Crystal, Space group, Case, Method, Mean atomic volume [Å³/atom], expt.
Al2MnO6Sn, R3, -, rigid-ion Morse (force field), 10, -
CsS3Sn, P-1, -, PET-OMat-S (machine-learned potential), 34, -
manganese tetraboride, Immm, -, DFT-PBEsol, 7, MnB4 (C2/m): volume = 7.33 Å³/atom (diffraction)
Ge2NdPd2, I4/mmm, -, PET-OMat-S (machine-learned potential), 19, -
Lu5SSe4, I4/mmm, ε_biax = -1% in the (001) plane, DFT-PBEsol, 21, -
Ag3Co4, R-3m, -, DFT-r2SCAN, 14, -
Hf2FeIr3, Cmmm, -0.75% uniaxial strain along [001], SevenNet-l3i5 (machine-learned potential), 16, -
AlGa2NiRu2Ti3, Amm2, -, SevenNet-0 (machine-learned potential), 15, -
AsBaHfO8P, Cm, ε_biax = +0.8% in the (100) plane, DFT-HSE06, 16, -
C8H8N2O2, C2/c, at 4.5 GPa, r2SCAN+D3(BJ), 8, "C8H8N2O2 (C2/c) at ambient pressure: volume = 9.38 Å³/atom (133 K, diffraction)"
In3Pd2PtTi3, P-62m, "ε_[0001] = +2.4%, uniaxial", DFT-PBEsol, 17, -
Ag4Bi3Ca4Sb, I4mm, -, DFT-r2SCAN, 27, -
C20H18, C2, +2.4% biaxial strain in the (001) plane, HSE06+D3, 9, "unstrained C20H18 (C2): volume = 9.16 Å³/atom (130 K, diffraction)"
Sn2BO3Br, P321, -, DFT-HSE06, 20, -
Ba3Bi4Sc2, C2/m, -, DFT-PBEsol, 38, -
H6InSb, Fm-3m, -, DFT-r2SCAN, 15, -
ruthenium, -, -, DFT-r2SCAN, 14, volume = 13.55 Å³/atom (diffraction)
β-silver gallium oxide, -, -, PET-OMat-S (machine-learned potential), 14, "volume = 13.59 Å³/atom (293 K, diffraction)"
S6Te2W3Zr, Imm2, "ε_[001] = -1%, uniaxial", HSE06+D3(BJ), 19, -
Pt2Co5Ni3, P3m1, -, BEEF-vdW, 12, -
cesium hexafluoroaluminate, I4/m, -, DFT-HSE06, 20, Cs3AlF6 (Fm-3m): volume = 20.26 Å³/atom (diffraction)
MoTa7, R-3m, "ε_[1-100] = +1.2%, uniaxial", PET-OMat-S (machine-learned potential), 18, -
PbSnO3, I4/m, at 5 GPa, DFT-PBEsol, 15, PbSnO3 (Fd-3m) at ambient pressure: volume = 15.39 Å³/atom (diffraction)
Cs2H6MnNa, P-3m1, ε_biax = +3% in the (0001) plane, DFT-PBEsol, 20, -
Zn2SeO, P-4m2, -, HISS, 16, -
Zn3Be2S4Se, I-4m2, -, SevenNet-l3i5+D3(BJ) (machine-learned potential), 18, -
Cd2Mg2S3Se, Cmm2, -, DFT-PBEsol, 24, -
rock-salt indium arsenide, Fm-3m, 2 GPa, BLYP, 25, InAs (F-43m) at ambient pressure: volume = 27.79 Å³/atom (diffraction)
CH3F2NOS, P-1, ε_biax = -1% in the (100) plane, rVV10, 11, -
ZrIrZn5, P4/mmm, -, DFT-r2SCAN, 17, -
Mo2Re2S3Te5, P3m1, 0.5 GPa, rVV10, 23, -
IrCu5, R32, -, r2SCAN+rVV10, 12, -